1. CrGaS2Br2 in Pmm2, ultrathin sheet, 1 monolayer: rev-vdW-DF2 electron affinity 5.64 eV
2. HfO2(100) in Pca2_1, thickness t = 5.2 Å: HSE06@PBE electron affinity 2.81 eV; vs observed: HfO2 (phase not stated): electron affinity 2.7 eV
3. ordered Cd0.2Zn0.8S0.2Se0.8(100) in Imm2, thickness t = 6.0 Å: RPBE electron affinity 3.53 eV
4. zinc-blende GaSb(110), thickness t = 13.2 Å: PBE+D3(BJ) electron affinity 4.09 eV; vs observed: electron affinity 4.06 eV (single crystal, (110) face, photoelectric threshold minus gap)
5. ordered Sn0.5Si0.5O2(010) in Cmmm, thickness t = 6.4 Å: PBEsol electron affinity 5.94 eV
6. hexagonal CdTe(10-10), thickness t = 12.1 Å: PW91 electron affinity 3.98 eV; vs observed: CdTe (F-43m): electron affinity 4.28 eV
7. Pb4SnTe5(11-20) in R-3m, thickness t = 4.5 Å: HSE06 electron affinity 3.47 eV
8. Ga3P2As(100) in I-4m2, thickness t = 7.8 Å: SCAN electron affinity 4.09 eV
9. MgCdCl4 in C2/m, sheet, 1 layer: r2SCAN electron affinity 3.37 eV
10. monoclinic GaAlO3 in C2/m, (100) surface, 17.7 Å film: PBE+D3 electron affinity 3.94 eV
11. ZnSiN2(11-20) in R-3m, thickness t = 5.6 Å: PBE electron affinity 4.18 eV
12. LaYO3(010) in P2_1/m, thickness t = 3.7 Å: LDA electron affinity 1.75 eV
13. CuPt-ordered InGaSb2 in R3m, (11-20) surface, 9.1 Å film: PBE electron affinity 3.95 eV
14. tetradymite-type Sb2SeTe2, ultrathin sheet, 3-layer slab: PBEsol+D3 electron affinity 4.30 eV
15. AgCuS(100) in Cmcm, thickness t = 5.9 Å: vdW-DF-C09 electron affinity 3.74 eV
16. ordered AlTe0.5Se0.5 in R3m, ultrathin sheet, 2-layer slab: r2SCAN+D3(BJ) (remark: doubtful) electron affinity 3.91 eV